First-principles data

compound; symmetry; system; theory; remark; E_form [eV/atom]; expt.
MgCdTe2; P-4m2; -; PET-MAD-S 1.6+D3(BJ) (machine-learned potential); -; -0.81; -
Zr2SO; P-6m2, no. 187; -; GGA-PBEsol; -; -2.06; -
lithium monoboride (LiB); P6_3/mmc, no. 194; -; PET-OMat-S (machine-learned potential); -; -0.16; -
ordered NiSe0.5S0.5; P-6m2, no. 187; 1 + 1 superlattice; r²SCAN+rVV10; doubtful: it includes the strain energy of another functional's geometry; -0.34; -
NiPtAg2Cu4; P4/mmm, no. 123; 1 + 1 superlattice; GGA-PBE; doubtful: it includes the strain energy of another functional's geometry; 0.06; -
In2Al2PNSb2; P3m1; 1 + 1 superlattice; GGA-PBEsol; -; -0.05; -
molybdenum ditelluride (MoTe2); -; 2D form; r²SCAN; doubtful: it includes the strain energy of another functional's geometry; -0.31; -
Si3CSn2; Cm, no. 8; -; WC; doubtful: it includes the strain energy of another functional's geometry; 0.30; -
Mg2TeSe; P4/mmm; 1 + 1 superlattice; SevenNet-l3i5 (machine-learned potential); -; -0.96; -
TiMoS4; P-6m2; -; PBE+D3(BJ); -; -1.12; -
Sn4TeSeS6; C2; 2 + 2 superlattice; GGA-PBEsol; -; -0.27; -
ordered Hf0.25Zr0.25Ti0.5Ge; Pmm2, no. 25; 1 + 1 superlattice; TPSS; doubtful: it includes the strain energy of another functional's geometry; -0.56; -
ordered LaBr1.5Cl1.5; P-6, no. 174; 1 + 1 superlattice; MS2; -; -2.39; -
cesium thallium trichloride (CsTlCl3); Fm-3m, no. 225; -; GGA-PBE; -; -1.37; -
CoCu; P-3m1; -; GGA-PBEsol; doubtful: it includes the strain energy of another functional's geometry; 0.08; -
Li2SrNb2O7; I4/mmm, no. 139; -; GGA-PBEsol; -; -2.79; -
ordered ZrMo0.5W0.5N2; P-6m2, no. 187; 3 + 3 superlattice; PET-MAD-S 1.6 (machine-learned potential); -; -0.95; -
FePdNi2; P4/mmm, no. 123; -; WC; doubtful: it includes the strain energy of another functional's geometry; -0.06; -
Ta2TiCN2; Pm, no. 6; -; GGA-PBEsol; -; -1.01; -
KLaSb; Imm2; -; GGA-PBEsol; -; -0.49; -
HCdOCl; P6_3mc, no. 186; -; GGA-PBE; -; -1.10; formation enthalpy = -498 kJ/mol (powder, 298 K, observed value from the National Bureau of Standards thermochemical tables)
PtNiGe2; Pmn2_1, no. 31; -; GGA-PBE; -; -0.38; -
In2GaP3; P3m1, no. 156; -; GGA-PBEsol; -; -0.24; -
Hf2Zr2CN3; Cm, no. 8; 4 + 4 superlattice; GGA-PBEsol; -; -1.77; -
Cd4Zn2Se3S3; Pc, no. 7; 2 + 2 superlattice; PBE+D3(BJ); doubtful: it includes the strain energy of another functional's geometry; -0.63; -
Ni6FePt; R-3m, no. 166; 2 + 2 superlattice; GGA-PBE; -; -0.07; -
TiSiS4; Cmmm, no. 65; -; GGA-PBEsol; -; -0.84; -
ordered Cs0.5K0.5AlF4; P-4m2, no. 115; 2 + 2 superlattice; rSCAN; doubtful: it includes the strain energy of another functional's geometry; -3.54; -
Ca3La3Pb2; R-3m; 2 + 2 superlattice; r²SCAN; -; -0.47; -
LaGeSn; I-4m2, no. 119; -; MACE-MPA-0 (machine-learned potential); -; -0.59; -
ordered Hg0.5Zn0.5Se0.5S0.5; R3m, no. 160; 4 + 4 superlattice; PBEsol+D3; -; -0.42; -
Bi4O4TeS; P4/mmm; 1 + 1 superlattice; GGA-PBE; -; -0.92; -